Computed values

[DFT-HSE06] AgCo₄InSe₈ [F4̄3m]: lattice thermal conductivity along a at 300 K by the Boltzmann equation in HSE06 = 8.43 W/(m K), lattice thermal conductivity along b at 300 K by the Boltzmann equation in HSE06 = 8.43 W/(m K), lattice thermal conductivity along c at 300 K by the Boltzmann equation in HSE06 = 8.43 W/(m K), free path beyond which half of the heat is carried at 300 K by the Boltzmann equation in HSE06 = 145.5 nm, mean lattice thermal conductivity with one isotope of each element at 300 K by the Boltzmann equation in HSE06 = 8.56 W/(m K), share of the heat-carrying phonons' scattering that is by four-phonon collisions at 300 K by the Boltzmann equation in HSE06 = 5.3 %
[DFT-HSE06] Y2ZrO5 [Pnma]: lattice thermal conductivity along a at 300 K by the Boltzmann equation in HSE06 = 5.46 W/(m K), lattice thermal conductivity along b at 300 K by the Boltzmann equation in HSE06 = 7.30 W/(m K), lattice thermal conductivity along c at 300 K by the Boltzmann equation in HSE06 = 6.28 W/(m K), free path beyond which half of the heat is carried at 300 K by the Boltzmann equation in HSE06 = 33.3 nm, mean lattice thermal conductivity with one isotope of each element at 300 K by the Boltzmann equation in HSE06 = 6.38 W/(m K), share of the heat-carrying phonons' scattering that is by four-phonon collisions in HSE06 at 300 K = 4.2 %
[DFT-HSE06] LiLa2TaO6 [P21/c]: lattice thermal conductivity along a at 300 K by the Boltzmann equation in HSE06 = 1.90 W/(m K), lattice thermal conductivity along b at 300 K by the Boltzmann equation in HSE06 = 1.52 W/(m K), lattice thermal conductivity along c at 300 K by the Boltzmann equation in HSE06 = 1.84 W/(m K), free path beyond which half of the heat is carried at 300 K by the Boltzmann equation in HSE06 = 12.5 nm, mean lattice thermal conductivity with one isotope of each element at 300 K by the Boltzmann equation in HSE06 = 1.78 W/(m K), share of the heat-carrying phonons' scattering that is by four-phonon collisions at 300 K by the Boltzmann equation in HSE06 = 12.6 %
[DFT-HSE06] pyrochlore Ho₂Sn₂O₇: lattice thermal conductivity along a at 300 K by the Boltzmann equation in HSE06 = 2.77 W/(m K), lattice thermal conductivity along b at 300 K by the Boltzmann equation in HSE06 = 2.77 W/(m K), lattice thermal conductivity along c at 300 K by the Boltzmann equation in HSE06 = 2.77 W/(m K), free path beyond which half of the heat is carried at 300 K by the Boltzmann equation in HSE06 = 42.8 nm, mean lattice thermal conductivity with one isotope of each element at 300 K by the Boltzmann equation in HSE06 = 2.77 W/(m K), share of the heat-carrying phonons' scattering that is by four-phonon collisions at 300 K by the Boltzmann equation in HSE06 = 18.0 %
[DFT-HSE06] ZnAlSbTe [R3m]: lattice thermal conductivity along a at 300 K by the Boltzmann equation in HSE06 = 16.01 W/(m K), lattice thermal conductivity along b at 300 K by the Boltzmann equation in HSE06 = 16.01 W/(m K), lattice thermal conductivity along c at 300 K by the Boltzmann equation in HSE06 = 14.22 W/(m K), free path beyond which half of the heat is carried at 300 K by the Boltzmann equation in HSE06 = 93.3 nm, mean lattice thermal conductivity with one isotope of each element at 300 K by the Boltzmann equation in HSE06 = 16.02 W/(m K), share of the heat-carrying phonons' scattering that is by four-phonon collisions at 300 K by the Boltzmann equation in HSE06 = 14.9 %
[DFT-HSE06] chalcopyrite ZnSnP2 [I-42d]: lattice thermal conductivity along a at 300 K by the Boltzmann equation in HSE06 = 36.91 W/(m K), lattice thermal conductivity along b at 300 K by the Boltzmann equation in HSE06 = 36.91 W/(m K), lattice thermal conductivity along c at 300 K by the Boltzmann equation in HSE06 = 38.86 W/(m K), free path beyond which half of the heat is carried at 300 K by the Boltzmann equation in HSE06 = 434.4 nm, mean lattice thermal conductivity with one isotope of each element at 300 K by the Boltzmann equation in HSE06 = 42.31 W/(m K), share of the heat-carrying phonons' scattering that is by four-phonon collisions at 300 K by the Boltzmann equation in HSE06 = 13.2 % [experimental value: thermal conductivity = 4.2 W/(m K) (polycrystal, 300 K, flash thermal diffusivity)]
[DFT-HSE06] rhombohedral perovskite LaAlO₃: lattice thermal conductivity along a at 300 K by the Boltzmann equation in HSE06 = 8.05 W/(m K), lattice thermal conductivity along b at 300 K by the Boltzmann equation in HSE06 = 8.05 W/(m K), lattice thermal conductivity along c at 300 K by the Boltzmann equation in HSE06 = 10.38 W/(m K), free path beyond which half of the heat is carried at 300 K by the Boltzmann equation in HSE06 = 3.8 nm, mean lattice thermal conductivity with one isotope of each element at 300 K by the Boltzmann equation in HSE06 = 8.84 W/(m K), share of the heat-carrying phonons' scattering that is by four-phonon collisions at 300 K by the Boltzmann equation in HSE06 = 10.2 % [experimental value: thermal conductivity = 9 W/(m K) (295 K), thermal conductivity = 11.5 W/(m K) (295 K, dc heated bar)]
[DFT-HSE06] BaCaSi [Pnma]: lattice thermal conductivity along a at 300 K by the Boltzmann equation in HSE06 = 1.79 W/(m K), lattice thermal conductivity along b at 300 K by the Boltzmann equation in HSE06 = 2.23 W/(m K), lattice thermal conductivity along c at 300 K by the Boltzmann equation in HSE06 = 1.92 W/(m K), free path beyond which half of the heat is carried at 300 K by the Boltzmann equation in HSE06 = 40.0 nm, mean lattice thermal conductivity with one isotope of each element at 300 K by the Boltzmann equation in HSE06 = 2.00 W/(m K), share of the heat-carrying phonons' scattering that is by four-phonon collisions in HSE06 at 300 K = 9.3 %
[DFT-HSE06] Ba₃Sn₂ [P4₃2₁2]: lattice thermal conductivity along a at 300 K by the Boltzmann equation in HSE06 = 0.70 W/(m K), lattice thermal conductivity along b at 300 K by the Boltzmann equation in HSE06 = 0.70 W/(m K), lattice thermal conductivity along c at 300 K by the Boltzmann equation in HSE06 = 0.68 W/(m K), free path beyond which half of the heat is carried at 300 K by the Boltzmann equation in HSE06 = 16.1 nm, mean lattice thermal conductivity with one isotope of each element at 300 K by the Boltzmann equation in HSE06 = 0.70 W/(m K), share of the heat-carrying phonons' scattering that is by four-phonon collisions at 300 K by the Boltzmann equation in HSE06 = 7.2 %
[DFT-HSE06] PtTeO₄ [C2/c]: lattice thermal conductivity along a at 300 K by the Boltzmann equation in HSE06 = 9.25 W/(m K), lattice thermal conductivity along b at 300 K by the Boltzmann equation in HSE06 = 7.69 W/(m K), lattice thermal conductivity along c at 300 K by the Boltzmann equation in HSE06 = 6.49 W/(m K), free path beyond which half of the heat is carried at 300 K by the Boltzmann equation in HSE06 = 74.2 nm, mean lattice thermal conductivity with one isotope of each element at 300 K by the Boltzmann equation in HSE06 = 7.95 W/(m K), share of the heat-carrying phonons' scattering that is by four-phonon collisions at 300 K by the Boltzmann equation in HSE06 = 9.8 %
[DFT-HSE06] Ag₂CdGeTe₄ [I4̄2m]: lattice thermal conductivity along a at 300 K by the Boltzmann equation in HSE06 = 1.44 W/(m K), lattice thermal conductivity along b at 300 K by the Boltzmann equation in HSE06 = 1.44 W/(m K), lattice thermal conductivity along c at 300 K by the Boltzmann equation in HSE06 = 1.13 W/(m K), free path beyond which half of the heat is carried at 300 K by the Boltzmann equation in HSE06 = 61.7 nm, mean lattice thermal conductivity with one isotope of each element at 300 K by the Boltzmann equation in HSE06 = 1.35 W/(m K), share of the heat-carrying phonons' scattering that is by four-phonon collisions at 300 K by the Boltzmann equation in HSE06 = 24.0 %
[DFT-HSE06] Ca₅Sb₂Te₂ [Cmce]: lattice thermal conductivity along a at 300 K by the Boltzmann equation in HSE06 = 0.94 W/(m K), lattice thermal conductivity along b at 300 K by the Boltzmann equation in HSE06 = 0.79 W/(m K), lattice thermal conductivity along c at 300 K by the Boltzmann equation in HSE06 = 0.93 W/(m K), free path beyond which half of the heat is carried at 300 K by the Boltzmann equation in HSE06 = 13.3 nm, mean lattice thermal conductivity with one isotope of each element at 300 K by the Boltzmann equation in HSE06 = 0.89 W/(m K), share of the heat-carrying phonons' scattering that is by four-phonon collisions at 300 K by the Boltzmann equation in HSE06 = 11.8 %